Calculated properties

Task: estimate the WC result for the Si_O defect (next to 2 Mg and 2 Mo) in Mg₂Mo₃O₈ [P6₃mc, #186] (on 1 of 16 sublattice sites) (remark: doubtful: the cells may differ in a second way, such as a distortion that only some of them made, so their differences needn't come from the stated change).
Answer: density of states within about 0.4 eV of the Fermi level 0.211 states/eV per atom

Task: estimate the hybrid DFT (HSE06) result for the Ag_Rh defect in TiVRhGa [F4̄3m, #216] (on 1 of 8 sublattice sites).
Answer: theoretical widest gap near the Fermi level 0.709 eV, theoretical gap between filled and empty levels 0.709 eV, net spin moment of the cell 26 μB and largest spin moment on one atom 2.526 μB

Task: estimate the hybrid DFT (HSE06) result for KZnSb(112̄0) [P6̄m2, #187] (4.5 Å thick).
Answer: ionization energy 3.55 eV

Task: estimate the hybrid DFT (HSE06) result for Li substituting for Si (site 5 of 5) in SiC [P3m1] (1 in 35) (remark: doubtful: it includes the strain energy of another functional's geometry).
Answer: substitution energy 6.09 eV

Task: estimate the DFT-PBEsol result for plutonium monosilicide [Pnma, #62].
Answer: volume 20.9 Å³/atom
Experimentally, it has a volume of 21.85 Å³/atom (diffraction).

Q: What does rVV10 give for ZnTeMoO₆ [P2₁2₁2, #18]?
A: The theoretical band gap is 2.89 eV.

Q: What does AM05 give for the Cd_Ga defect in Li₈Rh₄AlGa₃ [P4̄3m, #215] (on 1 of 6 sublattice sites)?
A: The density of states within about 0.4 eV of the Fermi level is 0.329 states/eV per atom.

Task: estimate the DFT-PBEsol result for CdZn₄S₄Se [I4̄m2, #119] (remark: without LO-TO splitting).
Answer: highest zone-center phonon frequency 320 cm-1

Task: estimate the N12 result for a neutral Ge-on-Sn antisite (site 1 of 6) in Sn3Ge3Si [P1] (42-atom cell, from the pure elements) (remark: doubtful: it includes the strain energy of another functional's geometry).
Answer: formation energy -0.06 eV

Task: estimate the DFT-PBEsol result for a (101) slab of Ir₃Si (~11 Å thick, outermost Ir replaced by Rh).
Answer: work function 5.01 eV

Task: estimate the DFT-PBEsol result for the neutral V_In defect in In₂GaAl₄P₇ [Imm2, #44] (28-site supercell, all Δμ = 0 relative to the elemental phases).
Answer: formation energy 4.16 eV

Task: estimate the DFT (r2SCAN) result for the Au_W defect in tungstic oxide [P4̄2₁m, #113] (on 1 of 8 sublattice sites).
Answer: lattice constant a 7.586 Å, lattice constant c 3.849 Å, mean distance from the doped site to its 6 nearest neighbours 1.948 Å and change in volume per atom -0.707 %

Task: estimate the rev-vdW-DF2 result for MgLa₂Sn₉ [P4/mmm, #123].
Answer: density of states within about 0.4 eV of the Fermi level 0.523 states/eV per atom

Q: What does DFT-PBEsol give for Co₂NiAl(112̄0) [R3m, #160] (5.1 Å thick)?
A: The surface energy is 2.18 J/m2.

Task: estimate the hybrid DFT (HSE06) result for ScIn₂CrO₆ [R3, #146].
Answer: elastic constant C44 91.25 GPa, largest spin moment on one atom 2.630 μB, Poisson's ratio (Hill average) 0.302, longitudinal speed of sound in a polycrystal 7.133 km/s, transverse speed of sound in a polycrystal 3.799 km/s and elastic Debye temperature 558.9 K

Q: What does rev-vdW-DF2 give for a two-dimensional (2D) nanosheet of manganese disulphide [P6₃mc, #186] (4L)?
A: The cleavage energy is 0.36 J/m2.

Task: estimate the DFT-PBEsol result for Mg substituting for Mn (next to 4 Co and 4 Mn) in Mn2CoAl [F-43m] (1 in 16) (remark: doubtful).
Answer: net spin moment of the cell 11 μB and largest spin moment on one atom 2.444 μB

Q: What does hybrid DFT (HSE06) give for a neutral Sc vacancy (next to 3 As, 1 Sb and 2 Te) in Sc6Sb2As3Te [C2/m] (36-atom cell)?
A: The density of states within about 0.4 eV of the Fermi level is 0.113 states/eV per atom.

Q: What does hybrid DFT (HSE06) give for LaIrAl [P-62m]?
A: The density of states within about 0.4 eV of the Fermi level is 0.545 states/eV per atom.

Q: What does DFT-PBEsol give for the neutral V_Se defect (4-fold site) in Ti₄MnSe₈ [I4̄m2, #119] (26-site supercell, all Δμ = 0 relative to the elemental phases)?
A: The formation energy is 1.84 eV.

Q: What does HISS give for Pt₅Pd₃ [R3̄m, #166]?
A: The density of states within about 0.4 eV of the Fermi level is 1.097 states/eV per atom.

Task: estimate the DFT-PBEsol result for the neutral W_Cr defect in Ta₄WCr [P4/mmm, #123] (24-site supercell, all Δμ = 0 relative to the elemental phases).
Answer: formation energy -0.18 eV

Q: What does DFT-PBEsol give for the neutral Hᵢ defect in β-plutonium(III) oxide (30-atom cell, O-rich growth conditions)?
A: The formation energy is 0.04 eV.

Task: estimate the PET-OMat-S (machine-learned potential) result for Ni₃AuZn₂(110) [P4/mmm, #123] (5.9 Å thick).
Answer: surface energy 1.40 J/m2